Calculated properties

crystal  space group  experiment  method  formation energy [eV per atom]
Na$_2$HgS$_2$  C2/m  -  r2SCAN+rVV10  -0.90
BaCo$_3$O$_6$  Cmcm  -  DFT (r2SCAN)  -1.73
ScIrGa$_2$  Cmcm  -  DFT (r2SCAN)  -0.79
Sm$_2$Rh$_2$Pb  P4/mbm  -  DFT (r2SCAN)  -0.74
ZrTi4Be5  P4/mmm  -  DFT (r2SCAN)  -0.14
NaB$_2$F$_7$  P2$_1$  -  DFT (r2SCAN)  -3.10
Li$_7$Ge$_2$O$_6$F$_3$  Cmc2$_1$  -  r2SCANh  -2.48
Ca$_2$MnS$_3$  P-3m1  -  DFT (r2SCAN)  -1.96
Li$_7$N$_2$F  Cm  -  hybrid DFT (HSE06)  -0.81
Li2PtGe  F-43m  -  r2SCAN+rVV10  -0.64
Pt$_2$SeBr$_2$  C2/c  -  DFT (r2SCAN)  -0.35
LuCuGeSe$_4$  Imma  -  r2SCAN+rVV10  -0.80
RaFeO$_3$  C2/c  -  r2SCAN+U  -2.08
W$_2$CoNiSi$_2$  Cmcm  -  DFT (r2SCAN)  -0.39
B4 MgSe  -  MgSe (phase not stated): formation enthalpy -65.2 kcal/mol (298 K)  r2SCAN+rVV10  -1.45
Mg$_3$SnTe$_4$  P-3m1  -  DFT (r2SCAN)  -0.79
Rb2SmSc2SbO8  P-1  -  r2SCAN+rVV10  -2.82
FeGaTeO6  Cmmm  -  r2SCAN+U  -1.63
CuS  Fm-3m  CuS (covellite, P63/mmc): formation enthalpy -53.1 kJ/mol, or -0.275 eV/atom (298.15 K)  DFT-PBE  -0.08
KBi$_2$O$_3$I  R3m  -  r2SCAN+rVV10  -1.31
CsTa3S6  P-62m  -  r2SCAN+rVV10  -1.39
Mg$_3$SiS$_4$Br$_2$  Pnma  -  DFT (r2SCAN)  -1.43
Gd$_3$SnB  Pm-3m  -  DFT (r2SCAN)  -0.49
SrMgAl  Pnma  -  DFT (r2SCAN)  -0.16
Li2Ge2Se5  C2  -  DFT (r2SCAN)  -0.68
BiCrO$_3$  Cmcm  -  r2SCAN+U  -1.80
TiH  Cccm  -  DFT-PBEsol  -0.42
Ta$_2$CP  P6$_3$/mmc  -  DFT (r2SCAN)  -0.83
ZnFe2O4  I-42d  ZnFe2O4 (Fd-3m): formation enthalpy -1172 kJ/mol (298 K, Barin's thermochemical tables)  r2SCAN+U  -1.64
KTlSe2  I4/mcm  -  DFT-PBE  -0.65
KNiPt$_4$Si$_3$  Cmcm  -  DFT (r2SCAN)  -0.66
CsKVF$_7$  Pmmn  -  r2SCAN+U  -2.96